Compound; Symmetry; System; lab value; Functional; Remark; Result
TiNbCN; R3m; Cl_C defect, 14.3% Cl; -; r²SCAN; -; density of states N(E) averaged over approximately EF ± 0.4 eV 0.403 states/eV per atom
HfSnS2Se2; P3m1; neutral V_S defect (next to 3 Hf), 24-atom cell; -; DFT-LDA; doubtful: the moment doesn't fit the electron count, so bands are partly filled on this k-mesh; "computed widest gap in the density of states around EF 0.348 eV; computed HOMO-LUMO gap 0.000 eV"
Sr2TiSnO6; I4/m; -; -; GGA-PBEsol; -; average volume per atom 12 A^3/atom
In2SeS; R3m; atomically thin sheet, 3 layers; -; PBE+D3; -; computed Eg (direct) 0.919 eV
stannic selenide; -; atomically thin sheet; -; DFT-LDA; -; "cell length a 3.770 angstrom; average nearest-neighbor distance ⟨dNN⟩ 2.689 angstrom; geometric thickness (center to center of the outermost atoms) 3.157 angstrom; average bond length from Se to its 3 closest atoms 2.689 angstrom"
dibarium nitride (11-20); R-3m; 8.1 Å film; -; GGA-PBE; -; surface energy γ 0.2 J/m2
InGa2Al2Sb5; R3m; (11-20) surface, 8.9 Å film; -; GGA-PBE; -; ionization potential (IP) 4.7 eV
ScGaAlN3; Imm2; -; -; MACE-MPA-0 (machine-learned potential); -; average volume per atom 10 A^3/atom
silicon(IV) selenide (110); I-42d; 10.6 Å film; -; HSE06@PBE; -; computed Eg (direct) 2.924 eV
pre-perovskite lead(II) titanate; -; Bi_Pb defect, 1 in 8; -; GGA-PBEsol; doubtful; "cell spin magnetic moment 0.333 μB; largest atomic spin magnetic moment 0.057 μB"
Zn2SeTe; Pm; -; ZnSe0.5Te0.5 (alloy, F-43m): band gap = 2.3 eV; HSE06@PBE; -; "computed widest gap in the density of states around EF 1.945 eV; computed HOMO-LUMO gap 1.945 eV"
spinel Sn3N4; Fd-3m; In substituting for Sn (4-fold site), 1 in 12; -; revPBE; doubtful; cell spin magnetic moment 1.008 μB
LaSO; Cmce; (110) surface, 13.4 Å film; -; GGA-PBEsol; -; surface energy γ 1.0 J/m2
NbV2MoO6; R3; Zr_Nb defect, 1 in 4; -; GGA-PBEsol; doubtful; substitution energy -1.7 eV
Al4Te2SeS; -; sheet; -; optB86b-vdW; doubtful; electron affinity 3.9 eV
Cs2SnBrCl5 (100); I4mm; 3.7 Å film; -; r²SCAN; doubtful: it includes the strain energy of another functional's geometry; surface energy γ 0.1 J/m2
WGeSi (100); I4mm; 4.9 Å film; -; PET-OMAD-S (machine-learned potential); -; surface energy γ 2.3 J/m2
CoCuSi4; R-3m; -; -; r²SCAN; -; density of states N(E) averaged over approximately EF ± 0.4 eV 0.261 states/eV per atom
TiGeO4; Cmmm; -; -; GGA-PBE; doubtful: it includes the strain energy of another functional's geometry; formation enthalpy -2.3 eV atom⁻¹
Ta2NbN3; P-6m2; -; -; GGA-PBE; -; "cell length a 2.955 angstrom; unit cell dimension c 8.684 angstrom"
Hf2SSe3; P-3m1; atomically thin sheet, 1 layer; bulk Hf2SSe3 (alloy, P-3m1): band gap = 1.35 eV (300 K, optical absorption edge); HSE06@PBE; -; computed Eg (direct) 1.500 eV
YCo2B2 (101); I4/mmm; 6.6 Å film; -; GGA-PBE; -; "average nearest-neighbor distance ⟨dNN⟩ 2.106 angstrom; z_max − z_min of the slab's atomic positions 5.252 angstrom; minimum nearest-neighbour distance 1.894 angstrom"
β-Ge3N4; P63/m; (0001) surface, 7.7 Å film; -; GGA-PBEsol; -; ionization potential (IP) 6.0 eV
GaAlO3 (11-20); R3c; 7.3 Å film; -; PBE+D3(BJ); -; ionization potential (IP) 7.1 eV
Ti3CN2; P-3m1; O_N defect, 1 in 8; -; GGA-PBEsol; -; density of states N(E) averaged over approximately EF ± 0.4 eV 0.385 states/eV per atom
Tl3Al3P3SbAs2; P31m; -; -; PET-OMat-S+D3(BJ) (machine-learned potential); -; "Voigt–Reuss–Hill shear modulus 27.69 GPa; modulus of elasticity (Hill average) 71.73 GPa; maximum phonon frequency at Γ (simulation cell) 402.8 cm⁻¹; ΔE_mix vs. P3m1 TlAlPAs and P3m1 TlAlPSb -3.672 meV atom⁻¹"
CoNiAlIn; I4/mmm; -; -; revPBE; -; computed Eg 0.0 eV
Rb4PtPdC4; P-3m1; -; -; GGA-PBEsol; -; formation enthalpy 0.0 eV atom⁻¹
In2SbBi; -; thin (11-20)-oriented layer, about 7 Å thick ({110} on the underlying cubic axes); -; DFT-LDA; -; ionization potential (IP) 4.6 eV
ScInGeSiO7; P1; neutral V_O defect (site 3 of 7), 33-atom cell; -; GGA-PBEsol; -; largest host-atom relaxation distance 0.722 angstrom
B20 MnSi; P213; (001) surface, 9.0 Å film; -; GGA-PBE; -; WF 4.3 eV
V2MnFe; P4/mmm; -; -; MACE-MPA-0 (machine-learned potential); -; "Voigt–Reuss–Hill shear modulus 95.22 GPa; modulus of elasticity (Hill average) 248.3 GPa; elastic modulus C11 345.7 GPa; elastic modulus C12 139.1 GPa; elastic modulus C13 143.3 GPa; elastic modulus C33 354.3 GPa"